First-principles data

BaAl2Ge in Pmmn by r²SCAN -> mean atomic volume 24.9 A^3/atom
orthorhombic FeGaO3 by r²SCAN -> mean atomic volume 10.4 A^3/atom
Cr6C in C2/m by r²SCAN -> mean atomic volume 11.5 A^3/atom
FeSi3P5 in P1 by r²SCAN+rVV10 -> mean atomic volume 15.9 A^3/atom
Cu3O4 in I41/amd by r²SCAN+U -> mean atomic volume 9.8 A^3/atom
GeSbBr8 in P-1 by r²SCAN+rVV10 -> mean atomic volume 34.2 A^3/atom
CuHfF2 in P2/c by r²SCAN -> mean atomic volume 13.0 A^3/atom
ZnGa2HfS6 in P-3m1 by r²SCAN+rVV10 -> mean atomic volume 20.8 A^3/atom
HfSi6 in Cmcm by r²SCAN -> mean atomic volume 18.7 A^3/atom
Be2V(PO4)2 in P21/c by r²SCAN+U -> mean atomic volume 10.1 A^3/atom
Ta7B2 in Pmmn by r²SCAN -> mean atomic volume 15.1 A^3/atom
Hf2SnO5 in Pnma by r²SCAN+rVV10 -> mean atomic volume 13.0 A^3/atom
Sn4WSiO9 in I-4 by r²SCAN -> mean atomic volume 20.0 A^3/atom
Hf3Mn4Ni9 in P-3m1 by r²SCAN -> mean atomic volume 13.0 A^3/atom
Ba2HfReN5 in Imma by r²SCAN -> mean atomic volume 16.6 A^3/atom
Zr3TiB8 in Fmmm by r²SCAN -> mean atomic volume 9.9 A^3/atom
ZrNi3 in Pmmn by r²SCAN -> mean atomic volume 12.9 A^3/atom [experimental value: ZrNi3 (P63/mmc): volume = 13.13 Å³/atom (diffraction)]
Ir2SiO6 in Pnma, no spin by r²SCAN -> mean atomic volume 9.6 A^3/atom
Ge3MoSe6 in P-1 by r²SCAN+rVV10 -> mean atomic volume 25.0 A^3/atom
Ag2ScCl7 in P4/mmm by r²SCAN+rVV10 -> mean atomic volume 26.7 A^3/atom
Ti8O13 in R-3 by r²SCAN+U -> mean atomic volume 12.1 A^3/atom
PtHg in P4/n by r²SCAN -> mean atomic volume 20.2 A^3/atom [experimental value: PtHg (P4/mmm): volume = 16.88 Å³/atom (diffraction)]
Cu6CoMo4O16 in F-43m by r²SCAN+U -> mean atomic volume 50.9 A^3/atom
Sc4Te5 in P63/mmc, no spin by r²SCAN+rVV10 -> mean atomic volume 28.0 A^3/atom